{"formula": "SnMgO2", "sg": "P4mm", "xc": "PBE+D3(BJ)", "volume [Å³ per atom]": 17.1}
{"formula": "GaInTe2", "sg": "I222, orthorhombic", "xc": "HSE06@PBE", "remark": "doubtful: the step to a band edge, which was taken from another method's bands, may not hold here", "theoretical electronic band gap [eV]": 0.47}
{"formula": "WVC2", "sg": "Pmm2, orthorhombic", "case": "ε_biax = -4.5% in the (001) plane, all other strains zero", "xc": "r2SCAN meta-GGA", "mean density of states in a window of roughly ±0.2 eV centred on E_F [states/eV per atom]": 0.594, "mean Fermi speed [10⁵ m/s]": 3.415, "elastic strain energy [meV per atom]": 123.0, "average in-plane stress (σ_xx + σ_yy)/2 (tensile > 0) [GPa]": -48.97}
{"formula": "zinc-blende ZnTe", "case": "biaxial ε_∥ = +0.8%, (001) plane", "expt.": "unstrained ZnTe (F-43m): volume 28.22 Å³/atom (diffraction)", "xc": "PBE+D3(BJ)", "volume [Å³ per atom]": 28.4}
{"formula": "Ti4H5", "sg": "P-42m, tetragonal", "xc": "DFT (PBE)", "a-axis length [Å]": 4.237, "c-axis lattice parameter [Å]": 4.551, "mass density [g cm⁻³]": 3.994, "mean NN distance [Å]": 1.882}
{"formula": "sinoite (disilicon dinitride oxide)", "case": "+2% strain applied along the [100] axis", "xc": "DFT (PBE)", "electron effective mass [m_0]": 0.45}
{"formula": "Cd2SSe", "sg": "R3m, rhombohedral", "xc": "HSE06 hybrid DFT", "theoretical E_g (direct) [eV]": 1.710}
{"formula": "barium iron niobate", "sg": "P4/mmm, tetragonal", "xc": "LDA+U", "remark": "not the ground state", "net magnetic moment μ [Bohr magnetons per atom]": 0.49}
{"formula": "wurtzite gallium arsenide", "sg": "P63mc, hexagonal", "case": "ε_biax = +2% in the (10-10) plane, all other strains zero", "xc": "PBEsol+D3", "wavenumber of the lowest-lying optical phonon at the Brillouin zone centre (negative if imaginary) [cm^-1]": 56.20}
{"formula": "SiGeO4", "sg": "P21", "case": "-1.5% biaxial strain in the (001) plane", "xc": "CHGNet 0.3.0 (machine-learned potential)", "volume [Å³ per atom]": 15.6}
{"formula": "WNbO4", "sg": "Cmmm, orthorhombic", "xc": "DFT (PBE)", "ΔH_f [eV atom⁻¹]": -2.19}
{"formula": "Ge3Sn", "sg": "Cmmm, orthorhombic", "xc": "DFT (PBEsol)", "mass density [g cm⁻³]": 6.611, "mean NN distance [Å]": 2.669, "a-axis length [Å]": 5.521, "unit-cell edge length b [Å]": 8.109, "c-axis lattice parameter [Å]": 3.777, "mean bond length between the Ge site and its 7 nearest neighbours [Å]": 2.883}
{"formula": "GaInNSb", "sg": "Pmm2, orthorhombic", "xc": "DFT (PBE)", "mean density of states in a window of roughly ±0.2 eV centred on E_F [states/eV per atom]": 0.307, "mean Fermi speed [10⁵ m/s]": 7.092}
{"formula": "Zn3SSe2", "sg": "P3m1, trigonal", "xc": "SevenNet-0 (machine-learned potential)", "volume [Å³ per atom]": 22.5}
{"formula": "GaInY2Se6", "sg": "P-6m2, hexagonal", "xc": "DFT (PBEsol)", "volume [Å³ per atom]": 26.9}
{"formula": "ZrHfN2", "sg": "Pmmn, orthorhombic", "case": "biaxial ε_∥ = +1%, (001) plane", "xc": "DFT (PBE)", "theoretical electronic band gap [eV]": 0.00}